With PBEsol, we obtain for LaMnSi2 in Cmcm (+1% biaxial strain in the (010) plane) a V/N of 18.2 Å³ per atom. Experimentally, unstrained LaMnSi2 (Cmcm) has a volume of 18.86 Å³/atom (293 K, diffraction).
Calculations on gahnite (ZnAl2O4) (+1.2% (001) biaxial strain) with PBEsol yield a V/N of 9.6 Å³ per atom. When unstrained ZnAl2O4 (Fd-3m) is measured, the volume is 9.46 Å³/atom (diffraction).